Simulation summary

## Al2H3P3O9 (P63/m), N substituting for O (2-fold site), 1 in 18
r2SCAN results
remark: doubtful: it includes the strain energy of another functional's geometry
energy of substitution: 5.2 eV

## In8N7As (Cm)
PBE+rVV10L results
electronic DOS in a window of about ±0.4 eV centered on the Fermi energy: 0.058 states/eV per atom

## Bi2Sb2SeTe5 (Pm), freestanding sheet, number of layers: 3
HSE06 results
computed minimum vertical band gap: 0.537 eV

## BaSrTi2O6 (Fm-3m)
PET-OMat-S (machine-learned potential) results
remark: doubtful: the cell and its end members may not have kept one structure
mixing energy relative to SrTiO3 and BaTiO3 in the I4/mcm structure: 7.624 meV/atom

## L10 NiFe, (110)-oriented surface, 8.7 Å slab
PBE results
vacuum work function: 4.3 eV

## Cu2InAl3 (Fmm2)
PBE results
lattice parameter a: 5.038 Å
b-axis length: 8.874 Å
c lattice constant: 8.752 Å
density: 5.481 g/cm³
mean NN distance: 2.599 Å
minimum distance between any two atoms: 2.519 Å

## FeCoNi (I4mm), (100)-oriented surface, 4.9 Å slab
EAM (force field) results
specific surface energy: 2.0 J/m2

## PbTe (P6_3/mmc)
PBEsol results
atomic volume: 34 Å³/atom
measured: PbTe (Fm-3m): volume 33.90 Å³/atom (diffraction)

## VHfTaSe6 (R3), freestanding sheet, 1-layer-thick film
PBE+D3(BJ) results
remark: doubtful
cleavage energy E_cl: 0.5 J/m2

## InAl2P3 (P3m1), (11-20)-oriented surface, 5.9 Å slab
PBE results
ionization potential (IP): 5.4 eV

## WVS4 (Amm2), neutral S-on-W antisite, under -3% of biaxial strain in the (10-10) plane, 24-atom cell, from the pure elements
SevenNet-0 (machine-learned potential) results
remark: doubtful: it includes the strain energy of another functional's geometry
E_form: 5.2 eV

## KLaC4 (C2), neutral carbon vacancy (VC) (5-fold site), 24-atom host supercell, chemical potentials taken from the elemental phases
PET-OMat-S (machine-learned potential) results
E_form: 2.7 eV

## LiSi2N3 (Cmc2_1), neutral interstitial hydrogen (H_i), 36-atom host supercell, chemical potentials taken from the elemental phases
PET-OMat-S (machine-learned potential) results
E_form: 0.6 eV

## L12 ScAl3 (Pm-3m), (111)-oriented surface, 9.4 Å slab
PBEsol results
specific surface energy: 1.4 J/m2

## NbRh, (110) film, about 8 Å thick
PBEsol results
electronic DOS in a window of about ±0.2 eV centered on the Fermi energy: 1.159 states/eV per atom

## chalcopyrite CuInSe2 (I-42d), titanium dopant on an indium site (TiIn), substituted fraction x = 1/8
PBE results
remark: doubtful: it includes the strain energy of another functional's geometry
energy of substitution: -0.5 eV